Simulation summary

| Compound | Symmetry | Case | Theory | Remark | Result | experiment |
|---|---|---|---|---|---|---|
| CoFeTiSi | F-43m | - | DFT (LDA) | doubtful: the smearing may have much effect on the result | spin polarization near E$_F$ 59.03 %; maximum site-projected spin moment 0.533 Bohr magnetons | - |
| WIrO$_4$ | I4$_1$md | - | DFT-r2SCAN | - | spin polarization near E$_F$ 83.24 % | - |
| Pt$_4$Ru$_3$Fe | I4/mmm | - | DFT-PBEsol | not the ground state | spin polarization near E$_F$ -1.03 %; shear modulus (VRH average) 159.0 GPa; E$_{Hill}$ 403.8 GPa; frequency of the highest optical mode at Γ in the computed cell 233.7 cm-1; Poisson's ratio (Voigt–Reuss–Hill average) 0.270; polycrystalline P-wave velocity 5.463 km s⁻¹ | - |
| Ga$_2$NiRh$_3$ | P-3m1 | +1.5% shear, axes [0001] and [11-20] | DFT-r2SCAN | doubtful: two programs disagree under PBEsol | spin polarization near E$_F$ -61.19 % | - |
| CoPt8 | I4/mmm | at 10 GPa | DFT-r2SCAN | - | spin polarization near E$_F$ -17.98 %; maximum site-projected spin moment 2.308 Bohr magnetons | - |
| InScDy$_2$O | P4/mmm | - | WC | - | spin polarization near E$_F$ -92.64 %; maximum site-projected spin moment 4.652 Bohr magnetons | - |
| MnRh2Al3 | P4/mmm | +3% biaxial strain in the (110) plane | DFT-HSE06 | doubtful: the cells may be in different spin or electronic states, so their differences needn't come from the stated change | spin polarization near E$_F$ -29.96 %; maximum site-projected spin moment 4.057 Bohr magnetons; E(ε) − E(0) 12.46 meV/atom; average of the two in-plane principal stresses (tension taken as positive) 4.360 GPa | - |
| V$_2$TiCN$_2$ | P3m1 | - | r2SCAN+rVV10 | - | spin polarization near E$_F$ -28.33 %; maximum site-projected spin moment 0.507 Bohr magnetons | - |
| D03 GaFe$_3$ | - | +6.75% shear, axes [001] and [110] | DFT-HSE06 | doubtful: the cells may be in different spin or electronic states, so their differences needn't come from the stated change | spin polarization near E$_F$ -27.01 %; maximum site-projected spin moment 3.058 Bohr magnetons; E(ε) − E(0) 4.442 meV/atom; stress in shear 3.639 GPa | unstrained GaFe3 (Fm-3m): ordered moment = 2.5 μB (for Fe) |
| Au$_8$CuCo | Cmmm | - | DFT-HSE06 | not the ground state | spin polarization near E$_F$ -10.97 %; maximum site-projected spin moment 2.584 Bohr magnetons | - |
| RhCo | Amm2 | lattice fixed to that of FeCo | DFT-PBEsol | - | spin polarization near E$_F$ 20.07 % | - |
| MnAl | P4/mmm | at 15 GPa | WC | - | spin polarization near E$_F$ -83.00 %; maximum site-projected spin moment 1.729 Bohr magnetons | MnAl (τ, P4/mmm) at ambient pressure: ordered moment = 1.94 μB (for Mn) |
| VZn3 | P63/mmc | - | AM05 | doubtful | spin polarization near E$_F$ 28.69 % | - |
| Cu$_3$Rh | Pmmm | lattice fixed to that of AuCu$_3$ | DFT-HSE06 | - | spin polarization near E$_F$ -36.20 %; maximum site-projected spin moment 0.941 Bohr magnetons | - |
| Fe$_4$Eu$_2$AsP$_3$ | Amm2 | - | DFT-PBEsol | - | spin polarization near E$_F$ 49.15 %; shear modulus (VRH average) 83.29 GPa; E$_{Hill}$ 198.4 GPa; maximum site-projected spin moment 6.658 Bohr magnetons; Poisson's ratio (Voigt–Reuss–Hill average) 0.191; polycrystalline P-wave velocity 5.275 km s⁻¹ | - |
| BiFeV | P6$_3$/mmc | - | DFT (LDA) | doubtful | spin polarization near E$_F$ 13.36 %; maximum site-projected spin moment 0.293 Bohr magnetons | - |